{"compound": "trigonal calcium lanthanum carbide CaLa2C", "space_group": "P-3m1", "method": "DFT-PBEsol", "net magnetic moment [μB/atom]": 0.0}
{"compound": "α-PbO", "space_group": "P4/nmm", "method": "DFT-HSE06", "calculated band gap [eV]": 1.9, "observed": "band gap = 1.9 eV (tetragonal alpha-PbO, optical measurement)"}
{"compound": "cubic intermetallic Sc4Pt3Ga", "space_group": "Im-3m", "method": "DFT-r2SCAN", "ratio of the second-greatest to the greatest of the three principal plasma energies": 1, "share of sunlight that a flat surface absorbs [%]": 40, "transmittance of daylight through a film 10 nm thick [%]": 48, "plasmonic quality −ε1/ε2 at 633 nm": 0.52, "reflectance at 633 nm [%]": 53, "contrast of the reflectance between polarisations at 633 nm [points]": 0}
{"compound": "orthorhombic Si2Se", "space_group": "Cmcm", "method": "optB86b-vdW", "volume [Å³/atom]": 23}
{"compound": "Sc5Ir2Ga5", "space_group": "Immm", "method": "r2SCAN, intrinsic part, bands filled at 300 K", "spin Hall conductivity in r2SCAN with the spin along its own flow [ħ/e S/cm]": 249, "spin Hall conductivity in r2SCAN [ħ/e S/cm]": -213}
{"compound": "orthorhombic manganese vanadium oxide MnVO4", "space_group": "Pnma", "system": "temperature: 300", "method": "Boltzmann equation in r2SCAN+U", "remark": "without scattering by spins", "mean lattice thermal conductivity in r2SCAN+U at 300 K [W/(m K)]": 4.86, "lattice thermal conductivity in its worst direction at 300 K by the Boltzmann equation in r2SCAN+U [W/(m K)]": 4.44, "ratio of the best direction's lattice thermal conductivity to the worst's at 300 K by the Boltzmann equation in r2SCAN+U": 1.14}
{"compound": "Ti5Ga3O", "space_group": "P63/mcm", "method": "DFT-r2SCAN", "remark": "the magnetic order is undecided", "net magnetic moment [μB/atom]": 0.0}
{"compound": "monoclinic BaFeTeO6", "space_group": "C2", "method": "Boltzmann equation in r2SCAN", "share of the lattice thermal conductivity that is tunnelling between modes at 300 K by the Boltzmann equation in r2SCAN [%]": 3.53, "mean width of the phonons, as a share of their frequency, in r2SCAN at 300 K [%]": 1.8}
{"compound": "cubic mercury beryllium telluride Hg3BeTe4(3 3 1) surface", "space_group": "P-43m", "method": "DFT-r2SCAN", "surface energy [J/m2]": 0.3}
{"compound": "Bi2TeO6", "space_group": "P21/c", "system": "(011) surface", "method": "DFT-r2SCAN", "surface energy [J/m2]": 0.9}
{"compound": "wurtzite MgS", "space_group": "P63mc", "method": "DFT-r2SCAN", "density [g/cm³]": 2.06, "energy above competing phases [meV/atom]": 23, "cohesive energy [eV/atom]": 3.99, "observed": "MgS (Fm-3m): cohesive energy = 4 eV per atom (from formation heats); MgS (cubic, Fm-3m): density = 2.68 g/cm³ (298 K)"}
{"compound": "La3AlTe6", "space_group": "Cmc21", "method": "DFT-r2SCAN", "formation energy [eV/atom]": -1.5}
{"compound": "3R-molybdenum ditelluride", "space_group": "R3m", "system": "temperature: 900, bands: hse06, carriers: holes, doping: 19", "method": "strained cells' levels (r2SCAN, without spin-orbit coupling)", "holes' deformation potential [eV]": 3.3}
{"compound": "wurtzite-derived Zn2PN3", "method": "DFT-r2SCAN", "electronic permittivity": 5.02, "lowest optical vibration at Γ [cm⁻¹]": 131, "highest vibration at Γ, with the longitudinal shift [cm⁻¹]": 1095, "mean frequency of the polar vibrations [cm⁻¹]": 371, "ions' part of the static permittivity": 5.43}
{"compound": "orthorhombic aluminum tin sulfide Al2Sn2S5", "space_group": "Pna2_1", "method": "DFT-r2SCAN", "net magnetic moment [μB/atom]": 0.0}
{"compound": "cubic holmium copper antimonide Ho3Cu3Sb4", "space_group": "I-43d", "method": "DFT-r2SCAN", "shear modulus [GPa]": 56, "Young's modulus [GPa]": 138}